{"compound": "CdHfO3 (cadmium hafnate)", "space_group": "#161", "method": "SevenNet-0+D3(BJ) (machine-learned potential)", "volume [Å³/atom]": 12.9}
{"compound": "Ba2CaTi3O9", "space_group": "#38", "system": "(001) plane strained biaxially by +1.5%", "method": "MACE-MPA-0+D3(BJ) (machine-learned potential)", "volume [Å³/atom]": 12.8}
{"compound": "Be3Ti", "space_group": "#166", "system": "+0.8% uniaxial deformation along [11-20]", "method": "PBEsol", "volume [Å³/atom]": 10.1}
{"compound": "In2AlN3", "space_group": "#164", "system": "at 4 gigapascals", "method": "r2SCAN", "volume [Å³/atom]": 11.0}
{"compound": "cubic barium metatitanate", "method": "PET-OMAD-S (machine-learned potential)", "volume [Å³/atom]": 12.6, "experiment": "volume 12.86 Å³/atom (diffraction)"}
{"compound": "Y2ScNbO7", "space_group": "#8", "system": "(010) plane strained biaxially by +1.2%", "method": "PBE", "volume [Å³/atom]": 16.2}
{"compound": "ordered Sn0.5Ge0.5S", "space_group": "#166", "method": "SevenNet-l3i5 (machine-learned potential)", "volume [Å³/atom]": 22.7}
{"compound": "CuFe2Co2Ni7", "space_group": "#115", "method": "PBEsol", "volume [Å³/atom]": 10.6}
{"compound": "CaTiO3 (calcium titanium trioxide)", "space_group": "#99", "method": "PBEsol", "remark": "doubtful: it relaxed to a cell whose proportions differ from the given one's by over 8%", "volume [Å³/atom]": 11.7, "experiment": "CaTiO3 (Pnma): volume 11.17 Å³/atom (298 K, diffraction)"}
{"compound": "ordered Sc2Se1.5Te1.5", "space_group": "#5", "method": "PBEsol", "volume [Å³/atom]": 25.3}
{"compound": "Hg2SeTe", "space_group": "P3m1", "method": "PBEsol", "volume [Å³/atom]": 31.8}
{"compound": "Ga5N4As", "space_group": "#119", "method": "PBE", "volume [Å³/atom]": 13.7}
{"compound": "Al2MnNi", "space_group": "#123", "system": "(100) plane strained biaxially by -1.5%", "method": "PBE", "volume [Å³/atom]": 12.4}
{"compound": "In (indium metal)", "space_group": "#221", "method": "PBE", "volume [Å³/atom]": 29.5, "experiment": "In (I4/mmm): volume 26.14 Å³/atom (diffraction)"}
{"compound": "ordered Sn0.25Ge0.75O2", "space_group": "#71", "method": "PBEsol", "volume [Å³/atom]": 10.1}
{"compound": "Sc2ZnSnO6", "space_group": "#187", "system": "at 2 gigapascals", "method": "rigid-ion Morse (force field)", "volume [Å³/atom]": 12.1}
{"compound": "PtAgCuAl", "space_group": "#47", "system": "+1% uniaxial deformation along [010]", "method": "optB88-vdW", "volume [Å³/atom]": 15.1}
{"compound": "LuYAl2O6", "space_group": "#51", "system": "Pmma ordering, 33% unlike pairs", "method": "PBE", "volume [Å³/atom]": 10.2}
{"compound": "SiGe", "space_group": "R3m", "system": "+1% biaxial strain in the (0001) plane", "method": "r2SCAN", "volume [Å³/atom]": 21.7}
{"compound": "CaInNH2", "space_group": "#187", "method": "rev-vdW-DF2", "volume [Å³/atom]": 20.2}
{"compound": "SmPd2Zn2", "space_group": "I4/mmm", "method": "PBE", "volume [Å³/atom]": 19.3}
{"compound": "TlMnHfF7", "space_group": "#63", "method": "PBE+U", "volume [Å³/atom]": 15.7}
{"compound": "NaCrO2", "space_group": "C2/m", "system": "-1.5% biaxial strain in the (001) plane", "method": "PET-OMat-S (machine-learned potential)", "remark": "doubtful", "volume [Å³/atom]": 10.5}
{"compound": "ordered CdSe0.5Te0.5", "space_group": "#160", "method": "PBEsol", "volume [Å³/atom]": 31.8}
{"compound": "NbMoN2", "space_group": "#164", "system": "(10-10) plane strained biaxially by -1.2%", "method": "PBE", "volume [Å³/atom]": 10.3}
{"compound": "IrMoO5", "space_group": "Amm2", "system": "+2.4% biaxial strain in the (001) plane", "method": "r2SCAN", "volume [Å³/atom]": 13.6}
{"compound": "α-Si3N4", "space_group": "P31c", "method": "PBE", "volume [Å³/atom]": 10.7, "experiment": "volume 10.49 Å³/atom (diffraction)"}
{"compound": "Sr2ZnBi2", "space_group": "#72", "system": "-1.2% uniaxial deformation along [001]", "method": "PBE+D3", "volume [Å³/atom]": 33.7}
{"compound": "ordered Zr0.25Ti0.75N", "space_group": "#221", "method": "revPBE", "volume [Å³/atom]": 10.5}
{"compound": "NbMoB4", "space_group": "#47", "method": "MACE-MPA-0 (machine-learned potential)", "volume [Å³/atom]": 9.1}
{"compound": "Rb2Sn2O5", "space_group": "#123", "system": "-2.4% uniaxial deformation along [100]", "method": "PBE", "volume [Å³/atom]": 16.8}
{"compound": "CuCoMn3O6", "space_group": "#167", "method": "PBE+U", "volume [Å³/atom]": 11.7}